1. Li2BrI (space group I-42d), (110) surface, 4.3 Å film: r2SCAN+D4 ionization potential 7.21 eV
2. Ca₂Zn₃GaGe₄ (space group C222), point defect Bi_{Ge} (site 1 of 3), 1 out of 12: DFT-r2SCAN lattice constant a 6.280 Å, lattice constant b 6.238 Å, lattice constant c 10.33 Å, mean distance from the doped site to its 4 nearest neighbours 2.798 Å, change in volume per atom 3.209 %
3. V₂AlC MAX phase (space group P6₃/mmc): DFT-r2SCAN lattice constant a 2.883 Å, lattice constant c 13.12 Å [experiment: a = 2.918 Å (powder, X-ray diffraction)]
4. AuCuZn₂ (space group Pmmn), (1 0 0)-oriented surface, thickness t = 4.4 Å: DFT-HSE06 (remark: doubtful: it includes the strain energy of another functional's geometry) surface energy 0.84 J/m2
5. Au (space group C2/m), (1 1 0)-oriented surface, thickness t = 9.9 Å: DFT-HSE06 density of states within about 0.4 eV of the Fermi level 0.270 states/eV per atom
6. LiBaAlF₆ (space group P312), neutral point defect V_{F}, 27-atom host supercell: DD-RSH-CAM calculated widest gap near the Fermi level 8.062 eV, calculated gap between filled and empty levels 3.942 eV, net spin moment of the cell 1 μB, largest spin moment on one atom 0.122 μB
7. GdPdIn (space group P-62m): PBEsol+SOC density of states within about 0.2 eV of the Fermi level 0.736 states/eV per atom, largest spin moment on one atom 6.768 μB, largest orbital moment on one atom, in size 0.066 μB
8. Zn₄B₆O₁₃ (space group I-43m), point defect Cu_{Zn}, 1 out of 8: DFT-PBEsol net spin moment of the cell 1 μB, largest spin moment on one atom 0.626 μB
9. Cr₃CAs (space group Cmcm), (1 1 0)-oriented surface, thickness t = 5.6 Å: DFT-HSE06 (remark: not the ground state) density of states within about 0.2 eV of the Fermi level 0.061 states/eV per atom, spin polarisation near the Fermi level 59.41 %, largest spin moment on one atom 3.241 μB
10. Ni5Cu (space group P4/mmm), (101) surface, 9.6 Å film: DFT-r2SCAN magnetic moment 0.59 μB/atom
11. KCd₂F₅ (space group Immm), (1 0 0)-oriented surface, thickness t = 5.2 Å: DFT-PBEsol ionization potential 6.84 eV
12. Y8S7 (space group I4/mmm), neutral Y vacancy (site 3 of 3), 30-atom cell: DFT-r2SCAN mean outward shift of the defect site's first shell of neighbours -0.017 Å, largest shift of a host atom 0.102 Å